Computed values

## BiTeBr [P3m1]
r²SCAN+rVV10 results
density-of-states mass of the electrons: 0.26 mₑ
electron mass in the lightest direction: 0.17 mₑ
electron mass in the heaviest direction: 0.79 mₑ
electrons' distance to the next band at their edge: 0.86 eV
density-of-states mass of the holes: 1.60 mₑ
hole mass in the lightest direction: 0.73 mₑ
lab value: electron mass 0.16 m_e (in the basal plane, Shubnikov-de Haas oscillations)